ScTiTaMoC4 [#186]; r²SCAN; energy of formation: -0.72 eV/atom
CuSi2 [#225]; r²SCAN; energy of formation: 0.26 eV/atom
NiCd [#65], ISPIN = 1; r²SCAN; volume: 14.7 Å³/atom; vs experiment: NiCd (Fd-3m): volume 15.41 Å³/atom (293 K, diffraction)
Cu2CoO2(BO3) ludwigite; r²SCAN+U; calculated least direct gap: 1.32 eV
Pt2SnO6 [#12]; HSE; calculated least direct gap: 2.41 eV; density: 8.37 g/cm³; energy above competing phases: 42 meV/atom
(SF3)(BF4) (trifluorosulfonium tetrafluoroborate) [#197], (111) slab; r²SCAN+rVV10; surface energy: 0.04 J/m2
ordered In0.2Al0.8N [#36]; r²SCAN+rVV10; net moment: 0.00 μB/atom
rocksalt tin arsenide [#225]; r²SCAN; logarithmic mean energy of the phonons that couple in r2SCAN: 13.6 meV; London penetration depth without defects in r2SCAN: 28 nm; coherence length without defects in r2SCAN: 827 nm; spread of the superconducting gap over the Fermi surface in r2SCAN: 27 %; product of λ and the phonons' mean square energy in r2SCAN: 115 meV²; depairing current density without defects: 16 MA/cm²
NaRuO3 [#62]; r²SCAN; energy of formation: -1.38 eV/atom
Ra4SnBi [#107]; r²SCAN; density: 6.80 g/cm³; energy above competing phases: 77 meV/atom; cohesive energy: 2.58 eV/atom; states at Fermi level: 0.39 per eV per atom
VOF3 (vanadium oxytrifluoride) [#14]; r²SCAN; net moment: 0.00 μB/atom
SnSb2Te4 [P63mc]; r²SCAN+rVV10; shear modulus: 19 GPa; Young's modulus: 49 GPa
K2Hf3O6(O2) [#11]; r²SCAN0; volume: 17.0 Å³/atom
Mn3Al [#139]; r²SCAN; net moment: 0.51 μB/atom
Os8Al4Ge3Si6 (10-1) [#9]; r²SCAN (remark: may be polar); surface energy: 2.35 J/m2
WO3 (tungsten trioxide) [#184], element: H; the filling of voids (r²SCAN); H atoms taken up per formula unit: 0.17
BiTeCl (bismuth tellurochloride) [#186]; HSE; calculated band gap: 1.81 eV; vs experiment: band gap 0.7 eV (polar hexagonal layered, optical spectroscopy)
Li2SiS3 [#36]; r²SCAN+rVV10; energy of formation: -1.21 eV/atom
weberite calcium pyroantimonate; a calculation of effective masses (r²SCAN on HSE06's structure, without spin-orbit coupling); density-of-states mass of the electrons: 0.35 mₑ; density-of-states mass of the holes: 3.90 mₑ; mean hole mass: 2.29 mₑ; electrons' least distance to the next band, among the states near their edge: 2.94 eV; electron mass in the lightest direction: 0.33 mₑ; electron mass in the heaviest direction: 0.38 mₑ
MgSnN2 (magnesium tin nitride) [#166]; r²SCAN+rVV10; lattice thermal conductivity in its best direction at 300 K by the Boltzmann equation in r2SCAN: 20.84 W/(m K); rise in the lattice thermal conductivity in r2SCAN with dispersion forces at 300 K with one isotope of each element: 4.5 %
ordered Sn0.8Ge0.2Se [#62]; r²SCAN+rVV10; volume: 26.5 Å³/atom
ordered Cs2Te1.5S1.5 (10-2) [#1]; r²SCAN+rVV10; surface energy: 0.30 J/m2
Li3AuZnGaAs3 [#20]; r²SCAN; calculated least direct gap: 0.14 eV
ScOF (scandium oxyfluoride) [#166]; r²SCAN; shear modulus: 69 GPa; Young's modulus: 183 GPa